- Y-Cu-In compound Y$_2$CuIn (Fm$\bar{3}$m, No. 225): GGA-PBEsol (remark: without LO-TO splitting) highest zone-center phonon frequency 154 cm⁻¹
- neodymium strontium nitride (Nd$_3$SrN) (Pm$\bar{3}$m, No. 221): HISS calculated band gap 0.00 eV
- Sr-Mg-In-Sn compound SrMg$_2$InSn (Fmm2, No. 42): PET-OMAD-S (machine-learned potential) volume 27.2 Å³ per atom
- TaGe2 (P4/nmm): PET-OMAD-S (machine-learned potential) formation energy -0.23 eV per atom
- Ga$_2$Al$_2$P$_3$Sb (R3m, No. 160), [0001]–[1$\bar{1}$00] shear strain: +6.75%: GW (G₀W₀@HSE06) calculated smallest direct gap 1.292 eV
- CoAl2 (Fm-3m): optB88-vdW formation energy -0.38 eV per atom
- h-BN (P63/mmc), +2.4% biaxial strain in the (0001) plane, other dimensions held: GFN1-xTB (tight binding) energy relative to the unstrained cell 33.34 meV/atom, mean in-plane stress, positive in tension 22.52 GPa
- Mg-Sc-Sn compound MgScSn$_2$ (P4/mmm, No. 123): HSE06 hybrid DFT (remark: doubtful) mean Fermi velocity 6.625 10⁵ m/s
- gadolinium gallium oxide (GdGa$_3$O$_6$) (R3, No. 146): GGA-PBEsol shear modulus (Hill average) 68.12 GPa, Young's modulus (Hill average) 180.8 GPa, highest zone-centre vibration of the computed cell 666.0 cm⁻¹, largest spin moment on one atom 6.832 μB, energy of mixing from Ga2O3 and Gd2O3 in the R-3c structure 46.74 meV/atom, Poisson's ratio (Hill average) 0.327
- orthorhombic perovskite KNbO$_3$, ε$_{biax}$ = +1.6% in the (010) plane: r2SCAN+D3(BJ)-ATM (remark: without LO-TO splitting) highest zone-center phonon frequency 607 cm⁻¹ [observed: unstrained KNbO3 (orthorhombic perovskite, Amm2): highest zone-centre phonon = 601 cm⁻¹ (ceramic, Raman)]
- magnesium arsenide (MgAs$_2$) (I4$_1$22, No. 98): GGA-PBEsol hole mass (harmonic mean over directions) 0.242 m_e, shear modulus (Hill average) 16.22 GPa, Young's modulus (Hill average) 42.99 GPa, elastic constant C11 46.02 GPa, elastic constant C12 37.16 GPa
- barium hafnium fluoride (BaHfF$_6$) (R$\bar{3}$m, No. 166): GGA-PBEsol formation energy -3.85 eV per atom
- GeSi$_3$ (P$\bar{6}$m2, No. 187): PET-MAD-S 1.6 (machine-learned potential) (remark: without LO-TO splitting) highest zone-center phonon frequency 497 cm⁻¹ [observed: Si0.75Ge0.25 (diamond-type random alloy, Fd-3m): highest zone-centre phonon = 502 cm⁻¹ (film, 300 K, Raman scattering)]
- BeZn$_3$S$_2$TeSe (Amm2, No. 38): EV93 mean electronic relative permittivity 6.119, long-wavelength refractive index (mean over directions) 2.474
- SnGeSSe (R3m, No. 160), under an applied pressure of 1.5 GPa: DFT-LDA calculated band gap 0.30 eV
- AuCu$_2$SiS$_4$ (I$\bar{4}$2m, No. 121): rev-vdW-DF2 (remark: doubtful: it includes the strain energy of another functional's geometry) formation energy -0.42 eV per atom
- monoclinic AlNbO4 (C2/m): HISS calculated band gap 5.91 eV
- lead oxide (PbO) (Imm2, No. 44): MACE-MPA-0 (machine-learned potential) volume 22.5 Å³ per atom [observed: PbO (P4/nmm): volume = 19.64 Å³/atom (diffraction)]
- Ca-Cu-Sn compound CaCu$_2$Sn$_2$ (C2/m, No. 12), ε_[001] = -1%, uniaxial: HSE06 hybrid DFT volume 21.3 Å³ per atom
- hafnium tin sulfide (Hf$_2$Sn$_3$S$_{10}$) (P$\bar{3}$m1, No. 164), [11$\bar{2}$0]–[0001] shear strain: +1.8%: HSE06+D3(BJ) calculated smallest direct gap 2.483 eV
- Si5C3 (R3m), -1% uniaxial strain along [0001]: HSE12s volume 12.1 Å³ per atom
- Al$_8$P$_5$Sb$_3$ (Pm, No. 6): r2SCAN+SOC (remark: doubtful: it includes the strain energy of another functional's geometry) formation energy -0.50 eV per atom
- Cs$_2$I$_2$S$_5$O (Cm, No. 8): GGA-PBEsol hole mass (harmonic mean over directions) 0.898 m_e, shear modulus (Hill average) 7.82 GPa, Young's modulus (Hill average) 19.82 GPa, highest zone-centre vibration of the computed cell 676.8 cm⁻¹, energy of mixing from CsIO3 and CsIS3 in the R3m structure 33.52 meV/atom, Poisson's ratio (Hill average) 0.267
- Ti-Ta-Nb compound TiTa$_2$Nb$_3$ (P4/mmm, No. 123): r2SCAN meta-GGA volume 17.9 Å³ per atom